First-principles data

When LuSc3GaN5 in R3m is calculated with PBEsol (remark: doubtful), the orientation-averaged phonon thermal conductivity at 300 K is 6.997 W/m-K, the lattice thermal conductivity perpendicular to the c axis at 300 K is 8.498 W/m-K, the lattice contribution to the c-axis thermal conductivity at 300 K is 3.996 W/m-K and the Tr(κL)/3 at 300 K with zero isotopic mass variance is 7.017 W/m-K.

We ran PET-MAD-S 1.6 (machine-learned potential) on half-Heusler titanium cobalt antimonide ((001) in-plane biaxial strain of +0.75%) and found that its orientation-averaged phonon thermal conductivity at 300 K is 23.68 W/m-K, its lattice thermal conductivity perpendicular to the c axis at 300 K is 23.52 W/m-K, its lattice contribution to the c-axis thermal conductivity at 300 K is 24.01 W/m-K and its Tr(κL)/3 at 300 K with zero isotopic mass variance is 24.37 W/m-K. When unstrained TiCoSb (F-43m) is measured, the thermal conductivity is 24 W/(m K) (polycrystal, 300 K, measured total), the thermal conductivity is 25 W/(m K) (300 K) and the thermal conductivity is 12 W/(m K) (300 K).

We ran r2SCAN on PbSn in Pmna (remark: doubtful; metallic, and in good metals electrons carry most of the heat; the lattice part leaves out scattering by electrons, so may be too high) and found that its orientation-averaged phonon thermal conductivity at 300 K is 1.175 W/m-K and its Tr(κL)/3 at 300 K with zero isotopic mass variance is 1.181 W/m-K.

We ran PET-OMat-S (machine-learned potential) on monoclinic zirconium oxide in P21/c and found that its orientation-averaged phonon thermal conductivity at 300 K is 8.395 W/m-K and its Tr(κL)/3 at 300 K with zero isotopic mass variance is 8.469 W/m-K. In experiments on ZrO2 (P21/c), the thermal conductivity is 7.1 W/(m K) (monoclinic, ceramic, 298 K, undoped).

We ran r2SCAN on LiLuOS in P4/nmm and found that its orientation-averaged phonon thermal conductivity at 300 K is 8.559 W/m-K, its lattice thermal conductivity perpendicular to the c axis at 300 K is 11.07 W/m-K, its lattice contribution to the c-axis thermal conductivity at 300 K is 3.537 W/m-K and its Tr(κL)/3 at 300 K with zero isotopic mass variance is 8.714 W/m-K.

We ran PET-OMAD-S+D3(BJ) (machine-learned potential) on HfSeS in P3m1 (1 + 1 superlattice) and found that its orientation-averaged phonon thermal conductivity at 300 K is 9.015 W/m-K, its lattice thermal conductivity perpendicular to the c axis at 300 K is 11.92 W/m-K, its lattice contribution to the c-axis thermal conductivity at 300 K is 3.205 W/m-K and its Tr(κL)/3 at 300 K with zero isotopic mass variance is 9.130 W/m-K.

We ran PET-OMAD-S (machine-learned potential) on HfSnO4 in Cmmm and found that its orientation-averaged phonon thermal conductivity at 300 K is 26.82 W/m-K and its Tr(κL)/3 at 300 K with zero isotopic mass variance is 27.30 W/m-K.

When MgZnSe2 in P-4m2 (3 + 3 superlattice) is calculated with r2SCAN, the orientation-averaged phonon thermal conductivity at 300 K is 12.52 W/m-K, the lattice thermal conductivity perpendicular to the c axis at 300 K is 14.17 W/m-K, the lattice contribution to the c-axis thermal conductivity at 300 K is 9.224 W/m-K and the Tr(κL)/3 at 300 K with zero isotopic mass variance is 13.29 W/m-K.